DFT results

| Formula | Space group | System | Method | Remark | Result | experiment |
|---|---|---|---|---|---|---|
| AgS2 | Fmmm | - | MS1 | - | density of states within about 0.4 eV of the Fermi level 0.129 states/eV per atom | - |
| delafossite CuScO2 | R-3m | substitutional gold impurity at the copper site (Au_Cu), 6.25% Au doping | HSE06 | - | calculated widest gap near the Fermi level 3.565 eV; calculated gap between filled and empty levels 3.565 eV | undoped CuScO2 (3-layer polytype, R-3m): optical gap = 3.88 eV (powder, UV-vis absorption spectra) |
| Ti2Hf3Se9Te | P3m1 | neutral hafnium vacancy defect (Vac_Hf) (site 1 of 3), calculated in a cell of 45 atoms | r2SCAN+SOC | - | density of states within about 0.4 eV of the Fermi level 0.347 states/eV per atom | - |
| La8P3NS3 | R-3m | - | PBEsol | - | density of states within about 0.4 eV of the Fermi level 0.602 states/eV per atom | - |
| PdRb2O2 | Cmc2_1 | substitutional barium impurity at the rubidium site (Ba_Rb) (4-fold site), 1 out of 12 | PBEsol | - | substitution energy -0.90 eV | - |
| Ir3Nb | Pm-3m | substitutional iron impurity at the niobium site (Fe_Nb), 1 out of 8 | r2SCAN | - | lattice constant a 3.890 Å; mean distance from the doped site to its 12 nearest neighbours 2.741 Å; change in volume per atom -0.714 % | - |
| Y5SiSe4 | I4/m | (100) surface, 18.1 Å film | r2SCAN | - | density of states within about 0.2 eV of the Fermi level 0.379 states/eV per atom | - |
| HgTl2Se2(010) slab | Pbam | 17.1-Å-thick slab | HISS | - | electron affinity 4.33 eV | - |
| AgNa2PO4 | I-42m | - | PBEsol | - | hole mass (harmonic mean over directions) 1.740 m_e; shear modulus (Hill average) 21.37 GPa; Young's modulus (Hill average) 57.94 GPa; elastic constant C11 94.62 GPa; elastic constant C12 64.82 GPa | - |
| AuSrP | P-6m2 | substitutional barium impurity at the strontium site (Ba_Sr) (site 1 of 2), 1 out of 12 | r2SCAN | - | substitution energy 0.10 eV | - |
| Mn4GeS8 | F-43m | - | r2SCAN | - | net magnetic moment 1.19 μB/atom | - |
| ordered PuSb0.5P0.5 | P4/mmm | - | HSE06 | doubtful: it includes the strain energy of another functional's geometry | energy of mixing from PuSb and PuP in the Fm-3m structure -28.53 meV/atom | - |